| Formula | Space group | Method | Remark | E_form [eV per atom] | measured |
|---|---|---|---|---|---|
| ZrTaPtZn | P4mm | GGA-PBE | - | -0.34 | - |
| Fe2CoPdNi4 | Pmmm | GGA-PBEsol | - | -0.06 | - |
| trigonal TiLuSO6 | P312, no. 149 | r²SCAN | doubtful: it includes the strain energy of another functional's geometry | -2.41 | - |
| rhombohedral Hg4SnSeTe4 | R3m, no. 160 | revTPSS | doubtful: it includes the strain energy of another functional's geometry | -0.10 | - |
| trigonal Al2Hf8C3N3 | P3m1, no. 156 | LDA | doubtful: it includes the strain energy of another functional's geometry | -1.31 | - |
| cubic AlCuCoRu | F-43m, no. 216 | LDA | doubtful: it includes the strain energy of another functional's geometry | -0.11 | - |
| CsCl-type TiFe | - | PET-OMat-S (machine-learned potential) | - | -0.42 | formation enthalpy -45 kJ/mol (at 298 K, by solution calorimetry) |
| rhombohedral PbGeAs2 | R3m, no. 160 | GGA-PBE | - | 0.15 | - |
| orthorhombic TiWO4 | Cmmm, no. 65 | LAK | doubtful: it includes the strain energy of another functional's geometry | -2.68 | - |
| trigonal Al5Sc2BN8 | P3m1, no. 156 | MACE-MPA-0 (machine-learned potential) | - | -1.28 | - |
| 19H-carborundum | - | PET-OMAD-S (machine-learned potential) | - | -0.27 | SiC (phase not stated): formation enthalpy -65.3 kJ/mol, or -0.338 eV/atom (298 K, marked uncertain) |
| trigonal Nb4Zr2C3 | P-3m1, no. 164 | PET-OMat-S (machine-learned potential) | - | -0.53 | - |